First-principles data

- (010)-oriented SrB4S7 surface (Pmn21), outermost layer 2 S, subsurface SrB2S, from the bulk band edges: HSE06 ionization potential 6.3 eV
- Sb2Se3 (diantimony triselenide) (Fdd2), (110)-oriented surface, outermost layer SbSe, subsurface Se, from the bulk band edges: r2SCAN+rVV10 ionization potential 4.5 eV [expt.: Sb2Se3 (orthorhombic, Pbnm setting, Pnma): ionisation energy 5.13 eV ((100) face, XPS valence band edge and secondary electron cut-off)]
- (110)-oriented thiospinel CoRh2S4 surface, outermost layer CoRhS2, subsurface S, from the bulk band edges: HSE06 ionization potential 6.3 eV
- Mg2CdZn2Se5 (magnesium cadmium zinc selenide) (Imm2), (010)-oriented surface, outermost layer CdSe, subsurface ZnSe, from the bulk band edges: r2SCAN+rVV10 ionization potential 6.0 eV
- murdochite-type Ni6MnO8 (Fm-3m), (100) surface, ending in Ni2MnO4 over O, from the bulk band edges: HSE06 ionization potential 6.5 eV
- Ba3CaPdO6 (R-3c), (10-11) surface, ending in Ba over O, from the bulk band edges: HSE06 ionization potential 4.9 eV
- Ba3Si4 (barium silicide) (P42/mnm), (001)-oriented surface, outermost layer half a layer of Ba, subsurface Ba, from the bulk band edges: r²SCAN ionization potential 2.5 eV
- Sr4PtZr3O12 (P-1), (001) surface, ending in 2 O over 2 Zr, from the bulk band edges: HSE06 ionization potential 5.7 eV
- YCrO4F (C2/m), (100) surface, ending in O over F and Cr, from the bulk band edges: r²SCAN ionization potential 9.6 eV
- (100)-oriented ordered Ga0.25Al0.75P surface (P-43m), outermost layer Ga (out of GaAl), subsurface 2 P, from the bulk band edges: r²SCAN ionization potential 5.5 eV
- Bi6MgNb3O18 (bismuth magnesium niobium oxide) (P1), (100)-oriented surface, outermost layer O, subsurface O, Bi and MgO2, from the bulk band edges: HSE06 ionization potential 6.8 eV
- (110)-oriented chalcopyrite copper indium disulfide surface, outermost layer S, subsurface CuIn, from the bulk band edges: HSE06 ionization potential 5.8 eV [expt.: CuInS2 (I-42d): ionisation energy 5.05 eV]
- Ni2FeO2(BO3) (Pbam), (001)-oriented surface, outermost layer half a layer of Ni3O4, subsurface NiFe2O6B2, from the bulk band edges: HSE06 ionization potential 6.5 eV
- Sr3Sn2O7 (strontium tin oxide) (I4/mmm), (001)-oriented surface, outermost layer O, subsurface Sr, from the bulk band edges: HSE06 ionization potential 5.5 eV
- TlGaTe2 (thallium gallium ditelluride) (I4/mcm), (100)-oriented surface, outermost layer Te, subsurface TlGa, from the bulk band edges: HSE06 ionization potential 5.5 eV
- Tl4Nb2S11 (thallium niobium sulfide) (P-1), (110)-oriented surface, outermost layer TlS3, subsurface Tl, from the bulk band edges: r2SCAN+rVV10 ionization potential 5.0 eV
- Mg2WO5 (magnesium tungsten oxide) (Cmcm), (001)-oriented surface, outermost layer Mg, subsurface O, from the bulk band edges: HSE06 ionization potential 8.1 eV
- Sc3WO7 (scandium tungsten oxide) (C2221), (110)-oriented surface, outermost layer half a layer of O, subsurface 2 O and 2 Sc, from the bulk band edges: HSE06 ionization potential 5.1 eV
- CsSmZnTe3 (cesium samarium zinc telluride) (Cmcm), (011)-oriented surface, outermost layer Zn, subsurface 2 Te, from the bulk band edges: r2SCAN+rVV10 (remark: 4f levels left out) ionization potential 5.0 eV
- KZnAs (potassium zinc arsenide) (P63/mmc), (11-20)-oriented surface, outermost layer KZnAs, subsurface KZnAs, from the bulk band edges: HSE06 ionization potential 4.0 eV
- (210)-oriented Ca3SiO surface (Pm-3m), outermost layer half a layer of CaSi, subsurface Ca2O, from the bulk band edges: HSE06 ionization potential 2.8 eV
- (21-30)-oriented hexagonal lanthanum(III) phosphate surface, outermost layer O (out of LaPO6), subsurface O, half a layer of La2P2O2, O, LaPO5 (out of LaPO6) and O, from the bulk band edges: HSE06 ionization potential 8.4 eV
- (001)-oriented Ag2Ti2P2S11 surface (Pnma), outermost layer 2 S, subsurface 2 Ag, from the bulk band edges: r2SCAN+rVV10 ionization potential 5.8 eV
- Mg3ZnO4 (Pm-3m), (310) surface, ending in MgZnO2 over Mg2O2, from the bulk band edges: r²SCAN ionization potential 4.8 eV
- (10-1)-oriented Ge(SO3)2 surface (P21/c), outermost layer O, subsurface O, from the bulk band edges: r²SCAN ionization potential 8.8 eV
- (10-10)-oriented C40 chromium disilicide surface (P6222), outermost layer half a layer of Si, subsurface Si, from the bulk band edges: r²SCAN ionization potential 4.6 eV
- (10-10)-oriented wurtzite zinc monoselenide surface (P63mc), outermost layer ZnSe, subsurface ZnSe, from the bulk band edges: r²SCAN ionization potential 5.9 eV [expt.: ZnSe (F-43m): ionisation energy 6.7 eV (sum of band gap and electron affinity)]
- chalcopyrite CuAlSe2 (I-42d), (101) surface, ending in Se over Al, Se and Al, from the bulk band edges: r²SCAN ionization potential 5.4 eV
- Bi2MnSe4 (manganese bismuth selenide) (C2/m), (101)-oriented surface, outermost layer Se, subsurface Se and Se, from the bulk band edges: r2SCAN+rVV10 ionization potential 5.3 eV
- (001)-oriented thortveitite-type dicalcium diarsenate surface, outermost layer half a layer of Ca, subsurface 2 O, from the bulk band edges: HSE06 ionization potential 8.7 eV
- (110)-oriented Cu2Al2Te3Se surface (C2), outermost layer Te, subsurface Al, from the bulk band edges: r2SCAN+rVV10 ionization potential 5.2 eV
- NiSeO4 (Cmcm), (110) surface, ending in O over Se and 2 O, from the bulk band edges: HSE06 ionization potential 11.0 eV